DFT results

* rock-salt GaN (Fm-3m), (110) slab, d_slab = 13.4 Å: HSE12 ionization potential 5.43 eV [expt.: GaN (P63mc): ionisation energy 7.5 eV (p-type; sum of electron affinity and band gap)]
* Ti3Nb2W2N7 (P3m1), substitutional Ta on the Nb site (TaNb) (site 1 of 2), 16.7% Ta doping: r²SCAN+SOC density of states within about 0.4 eV of the Fermi level 0.352 states/eV per atom
* InGaPAs (Pmm2), (010) slab, d_slab = 10.2 Å: HISS (remark: doubtful: it includes the strain energy of another functional's geometry) surface energy 0.73 J/m2
* WTiSi3C5 (P3m1), neutral Si vacancy (VSi) (site 3 of 3), calculated in a cell of 40 atoms: r²SCAN+SOC density of states within about 0.4 eV of the Fermi level 0.262 states/eV per atom
* ScMn3Rh3P4 (P-6m2): PBEsol+DMFT largest lasting moment of a d shell in the paramagnet 0.810 μB, largest instantaneous moment of a d shell 2.075 μB, mass enhancement of the quasiparticles 1.956
* Ba5La3S8 (R-3m), substitutional Cs on the Ba site (CsBa) (site 2 of 3), 1 out of 10: PBEsol density of states within about 0.4 eV of the Fermi level 0.304 states/eV per atom
* MoSSe (Pmma), neutral Se vacancy, 24-atom cell, from the pure elements: HSE06+D3(BJ) (remark: doubtful: it includes the strain energy of another functional's geometry) formation energy 3.75 eV
* V13Cr3 (Amm2), neutral vanadium antisite on the Cr site (next to 1 Cr and 7 V), in the chromium-rich limit, using a cell of 32 atoms: LDA (remark: doubtful: it includes the strain energy of another functional's geometry) formation energy 0.02 eV
* Ag2Cu7 (Immm), (110) slab, d_slab = 8.4 Å: r²SCAN+D4 density of states within about 0.2 eV of the Fermi level 0.277 states/eV per atom
* Hf2RuSi2 (C2/m), (010) slab, d_slab = 4.0 Å: HISS calculated band gap 0.00 eV
* GeO2 (Pnma), (100) surface, 7.2 Å film: PBEsol electron affinity 4.45 eV
* Ca2Ir2GaSi (P4mm): r²SCAN-L density of states within about 0.4 eV of the Fermi level 0.407 states/eV per atom
* Ir2Pt, thin (010)-oriented layer, ca. 12 Å thick, outermost iridium exchanged for copper: TM calculated band gap 0.00 eV
* CsLaTeS (P1): PBEsol hole mass (harmonic mean over directions) 0.690 m_e, energy of mixing from CsLaS2 and CsLaTe2 in the R-3m structure 24.38 meV/atom
* Ti3Al (Pmmn): PET-OMat-S (machine-learned potential) volume 16.8 Å³/atom [expt.: Ti3Al (P63/mmc): volume 16.72 Å³/atom (300 K, diffraction)]
* Y6CSe3S2 (C2/m): r²SCAN volume 21.8 Å³/atom
* InGaAsSb (Cm): r²SCAN shortest distance between two atoms 2.462 Å
* Mg3YCu8 (P1), neutral Mg antisite on the Cu site (MgCu) (site 1 of 4), 36-atom supercell, elemental reference states: PBEsol formation energy 0.73 eV
* Ca2Pb2TeS3 (I4/mmm): PBEsol longitudinal speed of sound in a polycrystal 4.041 km/s, transverse speed of sound in a polycrystal 2.256 km/s, elastic Debye temperature 251.0 K
* LaCu2Sb2 (Cmme), Bi substituting for Sb (4-fold site), 1 in 12: BEEF-vdW density of states within about 0.4 eV of the Fermi level 0.335 states/eV per atom
* Cu3PS2Se2 (Pmn21), substitutional Bi on the Se site (BiSe) (site 1 of 2), 1 out of 8: LDA calculated gap between filled and empty levels 0.000 eV
* CdZn2S3 (R3m), (11-20) surface, 7.8 Å film: PBEsol surface energy 0.40 J/m2
* Ba3HfZr2P6 (C2/m): r²SCAN density of states within about 0.4 eV of the Fermi level 0.158 states/eV per atom, shear modulus (Hill average) 47.56 GPa, Young's modulus (Hill average) 118.0 GPa, energy of mixing from BaZrP2 and BaHfP2 in the R-3m structure 0.422 meV/atom, Poisson's ratio (Hill average) 0.240, longitudinal speed of sound in a polycrystal 5.104 km/s
* RbCuCl3 (I4/mmm): LDA (remark: doubtful: it includes the strain energy of another functional's geometry) formation energy -1.36 eV/atom
* Pm2O3 (P-3m1), neutral O vacancy (VO) (6-fold site), calculated in a cell of 30 atoms: DD-RSH-CAM (remark: 4f levels left out) calculated widest gap near the Fermi level 3.602 eV, calculated gap between filled and empty levels 2.205 eV
* Hf3Zr2S5Se5 (Cm), free-standing 2D crystal, 2-layer: LDA (remark: doubtful) ionization potential 5.93 eV
* ReGe5N6O3 (P1), two solute atoms far from each other: PET-OMat-S (machine-learned potential) interaction energy of the pair (negative for attraction) 0.098 eV
* Sc2ZrNiCu2Ga3 (Amm2): r²SCAN formation energy -0.58 eV/atom
* SrCu2GeS4 (P3221), neutral S-on-Cu antisite, 24-atom cell, from the pure elements: r²SCAN formation energy 1.73 eV
* MnFe4 (Fmmm), (010) slab, d_slab = 5.9 Å: AM05 (remark: doubtful) magnetic moment 2.12 μB/atom
* Ti2Se3 (P21/m), neutral native Ti interstitial (Ti_i), in the selenium-rich limit, using a cell of 30 atoms: SevenNet-0 (machine-learned potential) formation energy 2.04 eV
* Mg2C3 (P21/c), F substituting for C (2-fold site), 1 in 18: r²SCAN net spin moment of the cell 1 μB, largest spin moment on one atom 0.228 μB